Ga2B2N2SbAs (Cm); PET-OMat-S (machine-learned potential); Voigt–Reuss–Hill shear modulus 72.25 GPa; Young's modulus (Voigt–Reuss–Hill average) 178.0 GPa; maximum zone-centre vibrational frequency of the computational cell 827.6 cm-1; mixing enthalpy with respect to P3m1 GaBNSb and P3m1 GaBNAs 19.53 meV per atom; ν_VRH 0.232; aggregate compressional wave velocity V_P 6.087 km/s
GaTi6N (R-3); MACE-MPA-0 (machine-learned potential); Voigt–Reuss–Hill shear modulus 42.55 GPa; Young's modulus (Voigt–Reuss–Hill average) 114.3 GPa; stiffness matrix element C11 203.9 GPa; stiffness matrix element C12 93.24 GPa; stiffness matrix element C13 70.58 GPa; stiffness matrix element C33 220.0 GPa
magnesium metasilicate (C2/m); PET-OMAD-S+D3(BJ) (machine-learned potential); Voigt–Reuss–Hill shear modulus 92.90 GPa; Young's modulus (Voigt–Reuss–Hill average) 229.2 GPa; ν_VRH 0.234; aggregate compressional wave velocity V_P 8.873 km/s; polycrystalline transverse sound velocity 5.232 km/s; θ_D^el 805.9 K [observed: MgSiO3 (Pnma): transverse speed of sound = 6.56 km/s (isotropic average of Brillouin elastic constants); MgSiO3 (enstatite, Pbca): Poisson's ratio = 0.22, Debye temperature = 731 K (from elastic constants, from room-temperature mean sound velocity); MgSiO3 (enstatite, orthorhombic pyroxene): shear modulus = 75.7 GPa (298 K, isotropic average); MgSiO3 (perovskite, Pnma): longitudinal speed of sound = 11.1 km/s (298 K); MgSiO3 (phase not stated): Young's modulus = 90 GPa (ceramic)]
Zn3CaO4 (P-43m); rigid-ion Morse (force field); Voigt–Reuss–Hill shear modulus 19.75 GPa; Young's modulus (Voigt–Reuss–Hill average) 56.26 GPa; stiffness matrix element C11 139.6 GPa; stiffness matrix element C12 116.5 GPa; stiffness matrix element C44 28.22 GPa; ν_VRH 0.424
indium(III) phosphate (I-4); MACE-MPA-0 (machine-learned potential); Voigt–Reuss–Hill shear modulus 11.98 GPa; Young's modulus (Voigt–Reuss–Hill average) 29.33 GPa; stiffness matrix element C11 43.91 GPa; stiffness matrix element C12 -4.74 GPa; stiffness matrix element C13 13.72 GPa; stiffness matrix element C33 26.19 GPa
In2Au3AgY2 (P-4m2); PET-MAD-S 1.6 (machine-learned potential); Voigt–Reuss–Hill shear modulus 16.92 GPa; Young's modulus (Voigt–Reuss–Hill average) 47.34 GPa; maximum zone-centre vibrational frequency of the computational cell 160.7 cm-1; mixing enthalpy with respect to Fm-3m YAg2In and Fm-3m YAu2In -4.971 meV per atom; ν_VRH 0.399; aggregate compressional wave velocity V_P 3.045 km/s
ScLaYAg (P4mm); PET-OMat-S (machine-learned potential); Voigt–Reuss–Hill shear modulus 18.47 GPa; Young's modulus (Voigt–Reuss–Hill average) 47.62 GPa; stiffness matrix element C11 65.81 GPa; stiffness matrix element C12 24.61 GPa; stiffness matrix element C13 32.87 GPa; stiffness matrix element C33 37.69 GPa
AlYH6 (R-3m); PET-MAD-S 1.6 (machine-learned potential); Voigt–Reuss–Hill shear modulus 32.17 GPa; Young's modulus (Voigt–Reuss–Hill average) 81.91 GPa; stiffness matrix element C11 147.0 GPa; stiffness matrix element C12 21.16 GPa; stiffness matrix element C13 18.66 GPa; stiffness matrix element C33 131.4 GPa